Crystal  Symmetry  Case  Method  Result  lab value
Hf3ZrS8  P2/m  -  PBE+D3(BJ)  E_f -1.70 eV per atom  -
ordered CdSe₀.₅Te₀.₅  R3m, rhombohedral  -  DFT-PBE  density ρ 5.432 g/cm3; average nearest-neighbor distance 2.732 angstrom; a 4.535 angstrom; c lattice constant 22.21 angstrom; mean Cd-site bond distance (CN = 4) 2.779 angstrom  -
B20 cobalt monosilicide  P2₁3, cubic  +1.6% (111) biaxial strain  DFT-PBE  strain energy Es 7.188 meV/atom; average in-plane normal stress (+ tensile, − compressive) 6.272 GPa  -
In2PAs  Cm  +1% uniaxial strain along [100]  MACE-MPA-0 (machine-learned potential)  volume per atom 28.2 Å³/atom  -
ordered Ge₀.₅Si₀.₅O₂  P321, trigonal  +2% uniaxial strain parallel to [0001]  PET-MAD-S 1.6+D3(BJ) (machine-learned potential)  volume per atom 16.3 Å³/atom  -
Sn3Se4S2  -  sheet  DFT-PBE  hole conductivity effective mass (directional harmonic mean) 0.440 m₀  -
Sn₆S₃Se₂Te  P4/mmm, tetragonal  -  DFT-PBEsol  calculated electronic band gap 0.00 eV  -
elemental ruthenium (Ru)  I4/mmm, tetragonal  -  DFT-PBE  volume per atom 14.3 Å³/atom  Ru (P63/mmc): volume = 13.57 Å³/atom (diffraction)